First-principles data

Crystal  Space group  System  Method  Remark  Average volume per atom [Å^3/atom]  experimental value
triclinic Nb3TaN4O4  No. 1  -  DFT (PBEsol)  -  11  -
moganite (SiO2)  -  (100) biaxial strain, ε = -1.5%  HSE06 hybrid DFT  -  13  unstrained SiO2 (C2/c): volume = 12.67 Å³/atom (298 K, diffraction)
tetragonal Al2Sr  No. 129  -  r2SCAN meta-GGA  -  26  -
BaCaAuAg  F-43m  -  r2SCAN meta-GGA  -  29  -
SrPt3Cu2  P6/mmm  -  DFT (PBEsol)  -  17  -
TlInF2  Imma  -  r2SCAN+rVV10  -  20  -
trigonal AlGa2NAs2  No. 156  -  r2SCAN meta-GGA  -  19  -
rhombohedral Co3Mg2As  No. 166  -  HSE06 hybrid DFT  doubtful  15  -
orthorhombic V3CN2  No. 38  -  DFT (PBEsol)  -  9  -
rhombohedral ordered Mg0.5Zn0.5O  No. 160  -1.5% axial strain in the [11-20] direction  rigid-ion Morse (force field)  -  12  -
rhombohedral YRbTe2  No. 160  -  r2SCAN meta-GGA  -  38  -
tetragonal Al3Cu2Ti  No. 123  -  PET-OMat-S (machine-learned potential)  -  14  -
orthorhombic MoTiZrN3  No. 44  -  MACE-MPA-0 (machine-learned potential)  -  11  -
cubic PbSrBa  No. 216  -  DFT-LDA  -  44  -
monoclinic Ge2TeSe4S2  No. 5  -  r2SCAN+rVV10  -  24  -
orthorhombic Al3BP3As  No. 25  -  HSE03+SOC  -  19  -
orthorhombic Co2Mo  No. 63  under 15 GPa  HISS+SOC  -  11  -
orthorhombic Pt2MoTa  No. 47  -  DFT (PBEsol)  -  15  -
tetragonal AgCu3  No. 139  -  EAM (force field)  -  14  -
orthorhombic AlZnLa  No. 46  -  DFT (PBEsol)  -  22  -
monoclinic TlAsF4  No. 5  -  PET-MAD-S 1.6 (machine-learned potential)  -  19  -
rhombohedral CdZnRbBO3Cl2  No. 146  -  DFT-LDA  -  22  -
tetragonal In2CuAgTe4  No. 121  (001) biaxial strain, ε = -2%  HSE06 hybrid DFT  -  32  -
rhombohedral In2Y2Se  No. 166  -  PET-OMat-S (machine-learned potential)  -  26  -
tetragonal Fe2CaS4  No. 87  -  DFT (PBEsol)  -  19  -
orthorhombic Mg3Te2Se  No. 71  -  DFT-LDA  -  23  -
hexagonal W  No. 191  -  GFN1-xTB (tight binding)  -  18  W (Im-3m): volume = 15.85 Å³/atom (diffraction)
4H-ZnS  No. 186  +2.4% axial strain in the [11-20] direction  vdW-DF3-opt2  -  20  unstrained ZnS (4-layer polytype, P63mc): volume = 19.81 Å³/atom (diffraction)
cubic TaKO3  -  +1.2% axial strain in the [001] direction  SevenNet-l3i5 (machine-learned potential)  -  13  unstrained TaKO3 (Pm-3m): volume = 12.69 Å³/atom (298 K, diffraction)
monoclinic AlGaB2N4  No. 6  (010) biaxial strain, ε = -3%  DFT-LDA  -  8  -
rhombohedral Cd3BeTe3Se  No. 160  -  PET-OMAD-S (machine-learned potential)  -  29  -
trigonal CuAu2Pt3  No. 164  -1% axial strain in the [1-100] direction  DFT (PBEsol)  -  15  -